Computed values

G₀W₀@r²SCAN, before the exciton gives NaBa2Al2H11 (space group I4/mmm) a calculated band gap by G0W0, before the exciton of 4.83 eV.
r2SCAN predicts that rock-salt calcium sulfide has a volume of 23.1 Å³ per atom. In the lab, CaS (Fm-3m) shows a volume of 23.03 Å³/atom (diffraction).
r2SCAN gives monoclinic NaSb (space group P21/c) an energy of formation of -0.46 eV per atom. Experiment gives it a formation enthalpy of -62.75 kJ/mol, or -0.3252 eV/atom (298.15 K, National Bureau of Standards selected value).
r2SCAN gives Fe3Cd2 (space group R-3m) a net moment of 0.00 μB per atom.
a photovoltaic cell's simulation (drift-diffusion, with HSE06's gap and AMSET on r²SCAN's bands) predicts that monoclinic Ga2Ag2Se3S (space group C2) has a cell efficiency under the laser at 405 nm of 33.3 %, a fill factor under the laser at 405 nm of 85 %, a short-circuit current per watt under the laser at 405 nm of 325 mA/W and an open-circuit voltage under the laser at 405 nm of 1.20 V.
r2SCAN predicts that a (101)-oriented tetragonal Pd2LaGeSb surface (space group P4/nmm) has a work function of 3.34 eV.
r2SCAN gives a (11-2)-oriented monoclinic Zr2BaF10 surface (space group C2/c) a surface energy of 0.31 J/m².
r2SCAN gives Th2S3 (space group Pnma) a bulk modulus of 99 GPa.